Crystal, Space group, Case, Functional, Remark, Result, experiment
Ba₂LuWO₆, P4/mmm, uniaxial [100] strain of -2%, r²SCAN, -, "density of states within about 0.2 eV of the Fermi level 0.270 states/eV per atom; energy relative to the unstrained cell 4.562 meV/atom; uniaxial stress, positive in tension -5.351 GPa", -
Ti2InGa, P4/mmm, -, r²SCAN, -, formation energy -0.40 eV per atom, -
zinc blende vanadium monosulfide, -, -, SevenNet-0 (machine-learned potential), -, volume 18.6 Å³ per atom, VS (P63/mmc): volume 14.21 Å³/atom (diffraction)
Sc4BSb2, I4/mmm, -, SCAN+rVV10, -, calculated band gap 0.00 eV, -
tungsten disulfide, -, "2D sheet, strained -1% along both in-plane axes", GFN1-xTB (tight binding), -, lowest optical phonon at the zone centre (negative if imaginary) 311.6 cm⁻¹, -
ordered TaW₀.₂₅Mo₀.₇₅, Pmmm, -, r²SCAN, -, volume 16.7 Å³ per atom, -
NiRh₃Co₄, P4mm, "-2.25% strain along [110], no Poisson relaxation", MACE-MPA-0 (machine-learned potential), -, "energy relative to the unstrained cell 6.745 meV/atom; uniaxial stress, positive in tension -8.038 GPa", -
RuCo₅Cu₂, P6̄m2, "+1.12% shear, axes [112̄0] and [0001]", GGA-PBEsol, -, density of states within about 0.2 eV of the Fermi level 0.948 states/eV per atom; spin polarisation near the Fermi level -39.58 %; largest spin moment on one atom 1.618 μB; energy relative to the unstrained cell 0.321 meV/atom; shear stress 0.831 GPa, -
Sr₂BiNbO₆, C2/m, -, r²SCAN, -, electron effective mass 0.50 electron masses, -
Ir₈Ni, I4/mmm, -1% isotropic strain within the (110) plane, GGA-PBEsol, -, "density of states within about 0.2 eV of the Fermi level 1.072 states/eV per atom; energy relative to the unstrained cell 5.495 meV/atom; mean in-plane stress, positive in tension -6.504 GPa", -
Pd3Ni3GeSi5, P4mm, -1.2% uniaxial strain along [110], HSE12s, -, calculated band gap 0.00 eV, -
carbon tetrabromide phase II, -, -, HSE06+D3(BJ), without LO-TO splitting, highest zone-center phonon 696 cm⁻¹, -